Simulation summary

[r2SCAN+D3(BJ)-ATM] HfTa4VC4 [P2/m], N substituting for C (next to 2 Hf, 3 Ta and 1 V), 1 in 16: density of states within about 0.4 eV of the Fermi energy = 0.338 states/eV per atom
[r2SCAN+D3(BJ)] MgSn3O4 [C2/m], sheet, 1 layer: me* = 0.75 m₀
[MGGAC] Ca2Pt3AgGe4 [P-4m2]: density of states within about 0.4 eV of the Fermi energy = 0.406 states/eV per atom
[r2SCAN+SOC] YPt5Al2 [I4/mmm], (100) surface, 6.1 Å film: computed band-gap energy = 0.0 eV
[DFT-r2SCAN] Mg2Pb2SnS5 [C2/m], Al substituting for Mg, 1 in 6: cell parameter a = 6.726 Å, cell parameter along the b axis = 3.872 Å, c = 17.30 Å, mean distance between the dopant and its 6 nearest neighbours = 2.495 Å, ΔV_atom/V_atom = -0.930 %
[TPSS] CdAt2, neutral At vacancy in a sheet, 36-atom cell, At-rich (remark: doubtful: it includes the strain energy of another functional's geometry): energy of formation = 2.2 eV
[DFT-HSE06] (100) CdZnSe2 surface [Pmn2_1], thickness t = 4.1 Å: computed direct gap Eg,dir = 3.324 eV [experimental value: bulk CdZnSe2 (alloy, F-43m): band gap 2.1 eV (experimental value quoted from Adachi's 2009 compilation)]
[DFT-HSE06] CoI3 [R-3], two-dimensional (2D) nanosheet, 3 layers thick: ionisation energy = 6.0 eV
[SevenNet-l3i5 (machine-learned potential)] Sr2Ni4SnAs3 [P-4m2], Pb-for-Sn substitution, on 1 of 4 sublattice sites: substitution energy = 0.7 eV
[HISS] TeSe2 [C2], two-dimensional (2D) nanosheet, 2 layers thick: computed direct gap Eg,dir = 2.615 eV, harmonic mean of the directional hole effective masses = 0.665 m₀
[DFT-r2SCAN] α-Ta2C [P-3m1], S-for-C substitution, on 1 of 9 sublattice sites: cell parameter a = 3.144 Å, c = 4.958 Å, mean distance between the dopant and its 6 nearest neighbours = 2.328 Å, ΔV_atom/V_atom = 2.465 %
[DFT-HSE06] Ag3Te2 [P-421m] (remark: doubtful: it includes the strain energy of another functional's geometry): formation energy per atom = -0.1 eV atom⁻¹